DFT results

NiInO3 [Cmcm] was studied in r²SCAN+U, where its highest magnetic moment on any atom equals 1.12 μB, its μ_0M_s equals 0.00 T, its absolute spin polarisation at the Fermi level equals 0.0 % and its lowest energy among non-FM spin configurations, referenced to FM equals -33 meV per magnetic atom. Cs$_2$GaS$_4$Sc [C2] was studied in DFT-HSE06, where its volume equals 34 Å^3/atom. Na3Mn2Sb3O12 [P2] was studied in r²SCAN+U (remark: the magnetic order is undecided), where its highest magnetic moment on any atom equals 4.18 μB, its μ_0M_s equals 0.09 T and its lowest energy among non-FM spin configurations, referenced to FM equals -4 meV per magnetic atom. Within DFT-r2SCAN, CdF$_5$Fr$_2$Rb [P4/mmm] is found to have a theoretical electronic band gap of 4.7 eV. Fe$_5$O$_{12}$Sc$_3$ [P1] was studied in DFT-r2SCAN, where its volume equals 11 Å^3/atom. InNa$_5$O$_4$ [P-42m] was studied in DFT-r2SCAN, where its volume equals 16 Å^3/atom. Within DFT-r2SCAN, Li$_5$Ni$_3$O$_8$ [C2/m] is found to have a ΔE$_f$ of -1.6 eV atom⁻¹. Within r²SCAN+U, Bi$_2$FeMnO$_6$ [P1] is found to have a highest magnetic moment on any atom of 3.89 μB, a μ_0M_s of 0.09 T and a lowest energy among non-FM spin configurations, referenced to FM of -61 meV per magnetic atom. Within r²SCANh, CuO$_6$ReSr$_2$ [I4/m] is found to have a total magnetic moment per atom of 0.0 μB per atom. LaS$_6$TlZr [Pmmm] was studied in r²SCAN+rVV10, where its total magnetic moment per atom equals 0.0 μB per atom. LuO$_8$P$_2$Tl [C2/m] (compare: mixture) was studied in RPBE, where its volume calculated with the RPBE functional equals 14.45 Å^3/atom and its E$_{form}$ (GGA-RPBE) equals -2.086 eV atom⁻¹. Within r²SCAN+rVV10, InLuMg$_2$Te$_5$ [P3m1] is found to have a volume of 30 Å^3/atom. Within r²SCAN+D4, LuY2O3Cl3 [P4/nmm] is found to have a volume of 16 Å^3/atom. Within r²SCAN+rVV10, As$_2$K$_4$Na [R-3m] is found to have a theoretical electronic band gap of 0.1 eV. Within r²SCAN+rVV10, AlNi$_3$O$_8$Rb [Cm] is found to have a total magnetic moment per atom of 0.0 μB per atom. cubic perovskite F$_3$HgRb [Pm-3m] was studied in DFT-r2SCAN, where its ΔE$_f$ equals -2.2 eV atom⁻¹. Ca3ScAs3 [R3c] was studied in DFT-r2SCAN, where its theoretical electronic band gap equals 0.9 eV. Within DFT-PBE, B$_3$HO$_5$ [Pc] is found to have a volume of 7 Å^3/atom. Li$_3$MnNi$_2$O$_6$ [C2] was studied in r²SCAN+U, where its highest magnetic moment on any atom equals 2.68 μB, its μ_0M_s equals 0.70 T and its lowest energy among non-FM spin configurations, referenced to FM equals 5 meV per magnetic atom. Cd$_2$Cr$_3$RhSe$_8$ [C2/c] was studied in DFT-r2SCAN, where its ΔE$_f$ equals -0.8 eV atom⁻¹. BePRe [I4mm] was studied in DFT-r2SCAN, where its mass per unit volume equals 11.09 g/cc, its energy relative to the most stable decomposition products equals 7 meV/atom, its cohesive energy of the solid equals 5.32 eV atom⁻¹ and its total DOS at the Fermi energy equals 0.08 per eV per atom. Within DFT-HSE06, Mg2TcO4 [Imma] is found to have a total magnetic moment per atom of 0.0 μB per atom. lanthanum vanadite (LaVO$_3$) [Imma] was studied in r²SCAN+U, where its ΔE$_f$ equals -3.3 eV atom⁻¹. Bi$_2$MgSe$_4$ [R-3m] (gap: HSE06, wavelength: 589, thickness: 500) was studied in r²SCAN+rVV10, where its theoretical E$_P$ at the smallest direct gap equals 0.72 eV. Mg$_2$S$_4$Si [Fd-3m] was studied in DFT-r2SCAN, where its theoretical electronic band gap equals 1.7 eV. Within DFT-r2SCAN, Cr$_3$O$_8$Rb [C2/m] is found to have a mass per unit volume of 3.28 g/cc and a cohesive energy of the solid of 4.89 eV atom⁻¹. In experiments on BaLa2ZnO5 (I4/mcm), the volume is 15.38 Å³/atom (diffraction). Within DFT-PBE, BaLa2ZnO5 [I4/mcm] is found to have a volume of 16 Å^3/atom. Ca2Fe2O5 [Pnma] was studied in r²SCAN+U, where its maximum altermagnetic splitting ΔE$_{max}$ equals 0.03 eV, its avg. altermagnetic splitting ΔE$_{avg}$ equals 0.007 eV and its energy gain of the most stable altermagnetic configuration over the lowest non-altermagnetic one equals 44.4 meV per magnetic atom. Within DFT-HSE06, spinel Al$_2$MgSe$_4$ is found to have a theoretical electronic band gap of 2.6 eV. CuFe$_2$Ge$_2$N$_5$ [C2] was studied in DFT-r2SCAN, where its highest magnetic moment on any atom equals 3.33 μB, its μ_0M_s equals 0.00 T and its lowest energy among non-FM spin configurations, referenced to FM equals -381 meV per magnetic atom. Within r²SCAN+U, Cr$_2$O$_4$Rb [P2$_1$/m] is found to have a ΔE$_f$ of -2.2 eV atom⁻¹. Li2MgGe [P63/mmc] was studied in DFT-PBE, where its theoretical electronic band gap equals 0.0 eV.